According to r2SCAN, cubic HfFeZn4 [No. 216] has a Poisson's ratio (Voigt–Reuss–Hill average) of 0.264, a vL (polycrystal) of 5.067 km s⁻¹, an aggregate shear-wave velocity VS of 2.868 km s⁻¹ and a Debye characteristic temperature from elastic data of 394.8 K.
At the evGW0@r2SCAN level, tetragonal MgCdS2 [No. 122] shows a calculated bandgap of 3.88 eV.
According to HISS, Hf2ZrN [Cmmm] has an electronic density of states near the Fermi level (within about 0.4 eV) of 0.342 states/eV per atom.
At the r2SCAN-L level, hexagonal chromium monophosphide [No. 194] shows an electronic density of states near the Fermi level (within about 0.4 eV) of 0.615 states/eV per atom.
At the HSE06 level, B2 HfRu shows an electronic density of states near the Fermi level (within about 0.4 eV) of 0.139 states/eV per atom.
According to r2SCAN, PbZrO3 [Amm2] has a ρ of 7.831 g/cm^3, an average nearest-neighbor distance of 2.101 Å, an a of 4.138 Å, a lattice parameter b of 5.896 Å, a unit cell dimension c of 6.022 Å and a mean bond length at the Zr site for 6-fold coordination of 2.110 Å. In experiments on it, a = 4.134, b = 5.89, c = 5.897 Å (diffraction, on the paper's own axes). In experiments on PbZrO3 (Pbam), the density is 8.3 g/cm³.
According to LDA, tetragonal Zr8Rh2FeNi [No. 90] ((2,2) superlattice) has an electronic density of states near the Fermi level (within about 0.4 eV) of 1.215 states/eV per atom.
At the EAM (force field) level, orthorhombic FeCoNi2 [No. 25] shows a V/N of 11.1 Å³/atom.
According to r2SCAN, Ir3Rh3Sn2 [R-3m] (2 + 2 superlattice) has a V/N of 15.4 Å³/atom.
At the PBEsol level, tetragonal MgIr2CoC [No. 123] shows a ρ of 12.95 g/cm^3, an average nearest-neighbor distance of 2.116 Å, an a of 4.031 Å, a unit cell dimension c of 3.786 Å and a mean bond length at the Ir site for 2-fold coordination of 2.015 Å.
According to SevenNet-0 (machine-learned potential), Y2Ir2Zn [Immm] has an E_f of -0.77 eV atom⁻¹.
At the r2SCAN level, trigonal Al2AsP [No. 164] ((2,2) superlattice) shows a bulk modulus of 102 GPa.
At the TASK level, tetragonal AgPN2 [No. 122] shows a me* of 0.47 m0.
According to r2SCAN, AlB2-type tantalum diboride [No. 191] has a bulk modulus of 317 GPa. Experimentally, TaB2 (P6/mmm) has a bulk modulus of 336.3 GPa (AlB2-type hexagonal, powder, equation of state from high-pressure X-ray diffraction).
According to r2SCAN, tetragonal Fe4Ti2SiGe [No. 123] ((1,1) superlattice) has a directionally averaged hole effective mass (harmonic mean) of 0.441 m0.
At the HISS level, monoclinic NaLiTi2S4 [No. 10] ((1,1) superlattice) shows a V/N of 16.8 Å³/atom.